| Compound | Space group | System | Theory | Remark | Result | experiment |
|---|---|---|---|---|---|---|
| intermetallic Fe₂Co₂PtNi | Amm2 | biaxially strained by -1.2% in the (010) plane | DFT (PBEsol) | - | average DOS within approximately ±0.2 eV of the Fermi level 0.890 states/eV per atom; electron spin polarization in an energy window around EF -44.61 %; maximum spin magnetic moment on a single atom 2.708 μB; strain energy per atom 2.990 meV per atom; average of the two in-plane principal stresses (tension taken as positive) -3.480 GPa | - |
| fcc iridium | Fm3̄m | - | DFT (PBE) | - | average DOS within approximately ±0.2 eV of the Fermi level 0.952 states/eV per atom; average electron speed at the Fermi level 7.671 10⁵ m/s; polycrystalline shear modulus in the Voigt-Reuss-Hill approximation 221.4 GPa; Hill Young's modulus EH 548.8 GPa; elastic stiffness constant C11 585.5 GPa; elastic stiffness constant C12 233.3 GPa | shear modulus = 210 GPa (fcc), Young's modulus = 517 GPa, C11 = 580 GPa (single crystal, 300 K), C12 = 252 GPa (0 K) |
| CaCuAlSb₂ (calcium copper aluminum antimonide) | P3m1 | (0001) in-plane biaxial strain of +1.5%, no out-of-plane cell relaxation | r2SCAN meta-GGA | - | average DOS within approximately ±0.2 eV of the Fermi level 0.057 states/eV per atom | - |
| body-centered tetragonal tin | I4/mmm | biaxially strained by +2.4% in the (110) plane | DFT (PBEsol) | - | average DOS within approximately ±0.2 eV of the Fermi level 0.526 states/eV per atom; average electron speed at the Fermi level 15.22 10⁵ m/s; average of the two in-plane principal stresses (tension taken as positive) 1.010 GPa | - |
| intermetallic PdCu₅ | C2/m | (010) in-plane biaxial strain of +1.6%, no out-of-plane cell relaxation | DFT (PBE) | - | average DOS within approximately ±0.2 eV of the Fermi level 0.321 states/eV per atom; strain energy per atom 6.028 meV per atom; average of the two in-plane principal stresses (tension taken as positive) 4.733 GPa | - |
| RuFeBr₆ (ruthenium iron bromide) | - | 2D sheet, strained +1.6% along both in-plane axes | DFT (PBE) | - | average DOS within approximately ±0.2 eV of the Fermi level 0.773 states/eV per atom; electron spin polarization in an energy window around EF -95.51 %; maximum spin magnetic moment on a single atom 3.602 μB | - |
| TeSe | P6₃mc | - | revPBE+D3(BJ) | doubtful: it relaxed to a cell whose proportions differ from the given one's by over 8% | average DOS within approximately ±0.2 eV of the Fermi level 0.447 states/eV per atom; average electron speed at the Fermi level 3.045 10⁵ m/s; E − E(C2) 521.4 meV per atom | - |
| ω-titanium | - | - | r2SCAN meta-GGA | doubtful: the average over energy may be far from the value at the Fermi level itself, and can even change the other way | average DOS within approximately ±0.2 eV of the Fermi level 0.796 states/eV per atom | - |